Computed values

ReTiB₂ (Amm2, no. 38)
functional: PBEsol
wavenumber of the lowest-lying optical phonon at the Brillouin zone centre (negative if imaginary): 212.1 cm^-1

AgTlSSe (I2₁2₁2₁, no. 24)
functional: MACE-MPA-0 (machine-learned potential)
wavenumber of the lowest-lying optical phonon at the Brillouin zone centre (negative if imaginary): 36.76 cm^-1

BaAgIn2 (R3m)
functional: HSE06
remark: without LO-TO splitting
top zone-centre optical mode: 145 cm^-1

barium azide (BaN₆) (Fddd, no. 70)
functional: B3LYP+SOC
remark: without LO-TO splitting
top zone-centre optical mode: 2158 cm^-1

Rb2Pd3Se4 (Fmmm)
functional: SevenNet-l3i5 (machine-learned potential)
E_form: -0.7 eV/atom

Ag₂InBO₄ (I4̄, no. 82)
functional: HSE06
mass per unit volume: 6.742 g/cm^3
mean nearest-neighbour (NN) spacing: 1.781 Å
a: 4.951 Å
unit-cell edge length c: 8.145 Å
average nearest-neighbor distance at the 4-coordinate In site: 2.051 Å

K2LiSb (F-43m)
functional: HSE06
effective mass of electrons: 0.15 m_0

MgAgZn₂Se₄ (I4̄2m, no. 121)
functional: r2SCAN+SOC
E_form: -0.7 eV/atom

Ag₂ScInBr₆ (R3, no. 146)
functional: PET-MAD-S 1.6 (machine-learned potential)
volume: 30 Å³/atom

V₃Ta₅ (P4/mmm, no. 123)
functional: HSE06
E_form: 0.0 eV/atom

ordered Hg₀.₆Zn₀.₄S (Imm2, no. 44)
functional: Stillinger-Weber (force field)
volume: 23 Å³/atom

V₄InZnC₂ (P6̄m2, no. 187)
functional: BEEF-vdW
E_form: -0.4 eV/atom

NbW (Fd3̄m, no. 227), -3% uniaxial strain along [001]
functional: PBEsol
volume: 16 Å³/atom

Co₅Si (Amm2, no. 38)
functional: PBEsol+DMFT
largest long-lived d-shell local moment in the paramagnetic state: 0.574 Bohr magnetons
instantaneous d-shell moment (maximum over sites): 1.530 Bohr magnetons
quasi-particle mass in units of the bare band mass: 1.922

ordered Cd₀.₅Mg₀.₅S₀.₅Se₀.₅ (Cm, no. 8)
functional: PET-OMat-S (machine-learned potential)
volume: 26 Å³/atom

Pb2SeTe (P4/nmm), +2.4% biaxial strain in the (001) plane
functional: HSE06
a: 4.604 Å
unit-cell edge length c: 12.66 Å
mass per unit volume: 7.688 g/cm^3
mean nearest-neighbour (NN) spacing: 3.100 Å
minimum first-shell distance around Te: 3.241 Å
longest center-to-vertex distance in the Te coordination polyhedron: 3.299 Å

C40 VSi2 (P6222), +1% biaxial strain in the (11-20) plane
functional: HSE06
calculated energy gap: 0.0 eV
measured: unstrained VSi2 (P6222): band gap 0 eV (a metal, no gap)

ordered PbSnSe₀.₅STe₀.₅ (Pmmm, no. 47)
functional: optB86b-vdW
volume: 28 Å³/atom

Cs₂BaMnBr₆ (P3̄m1, no. 164), on the lattice of Cs2SrMnBr6
functional: r2SCAN+rVV10
calculated energy gap: 2.7 eV

Ga4PAsSb2 (Pmm2)
functional: PBEsol
E_form: -0.2 eV/atom

LaNi2SbC (Cmcm)
functional: vdW-DF2
D(E) averaged from about 0.2 eV below to about 0.2 eV above EF: 0.882 states/eV per atom

Ca₃W₂N₆ (I4/mmm, no. 139), -3.6% biaxial strain in the (001) plane, other dimensions held
functional: PBEsol
D(E) averaged from about 0.4 eV below to about 0.4 eV above EF: 0.096 states/eV per atom
energy relative to the unstrained structure: 48.80 meV atom⁻¹
mean in-plane stress σ∥ (positive = tensile): -17.55 GPa

Zn4GaSi (Pmmm)
functional: r2SCAN
calculated energy gap: 0.0 eV

Al₇N₃Sb₄ (R3, no. 146), on the lattice of Ga7N3Sb4
functional: v2-sregTM
calculated minimum direct energy gap: 1.089 eV

rock salt vanadium nitride
functional: LDA
volume: 8 Å³/atom
measured: volume 8.82 Å³/atom (293 K, diffraction)

MgSbSeSI (C2/m, no. 12)
functional: PBEsol
effective mass of electrons: 0.30 m_0

ordered CsSnCl₂.₅I₀.₅ (Amm2, no. 38), +1% biaxial strain in the (001) plane
functional: mBEEF
volume: 39 Å³/atom

In₄NPAs₂ (R3m, no. 160), +2% uniaxial strain along [1-100], other dimensions held
functional: PBEsol
D(E) averaged from about 0.2 eV below to about 0.2 eV above EF: 0.097 states/eV per atom
energy relative to the unstrained structure: 2.872 meV atom⁻¹
uniaxial stress (tension positive): 1.887 GPa

Cu₂HgSiSe₄ (I4̄2m, no. 121), -1.5% biaxial strain in the (001) plane
functional: PET-OMAD-S (machine-learned potential)
wavenumber of the lowest-lying optical phonon at the Brillouin zone centre (negative if imaginary): 35.87 cm^-1

TiNbSi₄ (P1̄, no. 2)
functional: r2SCAN-L
D(E) averaged from about 0.4 eV below to about 0.4 eV above EF: 0.420 states/eV per atom

ZrPd (P4/nmm, no. 129)
functional: PET-OMat-S (machine-learned potential)
Hill-averaged shear modulus GH: 40.54 GPa
isotropic Young's modulus in the Voigt–Reuss–Hill (VRH) scheme: 108.4 GPa
single-crystal elastic constant C11: 141.6 GPa
single-crystal elastic constant C12: 92.72 GPa
single-crystal elastic constant C13: 89.50 GPa
single-crystal elastic constant C33: 177.1 GPa

ordered NaIn₀.₅Ga₀.₅Se₂ (I4̄, no. 82)
functional: PET-MAD-S 1.6 (machine-learned potential)
volume: 28 Å³/atom